{"formula": "Tl2Cr3O12", "sg": "Pbcn", "xc": "r²SCAN", "average volume per atom [Å3/atom]": 14.6, "observed": "volume 14.35 Å³/atom (293 K, diffraction)"}
{"formula": "NpBr4", "sg": "P2/c", "xc": "r2SCAN+rVV10", "average Np Bader charge [e]": 2.12, "average Br Bader charge [e]": -0.53}
{"formula": "Sr2CuAuP2", "sg": "P-6m2", "xc": "r²SCAN", "lightness in the CIE L*a*b* color space": 73, "a* (CIELAB colour)": -1, "b* (CIELAB color)": 1, "C*ab": 1}
{"formula": "La2NiSnN", "sg": "P21/m", "xc": "r²SCAN", "Vzz(N) [×10²¹ V/m²]": -0.52, "asymmetry parameter η of the N EFG tensor": 0.32, "size of the N NMR quadrupolar coupling CQ [MHz]": 0.257, "highest N NQR frequency [MHz]": 0.213}
{"formula": "Pd9AgZn2", "sg": "P4/mmm", "xc": "r²SCAN", "lightness in the CIE L*a*b* color space": 84, "a* (CIELAB colour)": 1, "b* (CIELAB color)": 1, "C*ab": 2}
{"formula": "Sc5Ru4Pb", "sg": "P4/mmm", "xc": "r²SCAN", "ħω_p [eV]": 4.80, "rms band velocity at the Fermi level [×10⁵ m/s]": 6.14, "resistivity–mean free path product (ρλ) [×10⁻¹⁶ Ω m²]": 14.1, "minimum plasma energy ħω_p [eV]": 2.46, "ωp,max [eV]": 5.61, "resistivity–mean free path product along the best axis [×10⁻¹⁶ Ω m²]": 10.6}
{"formula": "SrCaGaGe", "sg": "Amm2", "xc": "r²SCAN", "imaginary dielectric function ε2 (interband only) at 3 eV": 12, "imaginary dielectric function ε2 (interband only) at 5 eV": 5.4}
{"formula": "Cu3Ag", "sg": "C2/m", "xc": "r²SCAN", "3d orbital population per Cu atom (occupied states)": 9.8, "occupied Cu 3d band center relative to the Fermi level [eV]": -2.82, "4d orbital population per Ag atom (occupied states)": 9.8, "occupied Ag 4d band center relative to the Fermi level [eV]": -5.24}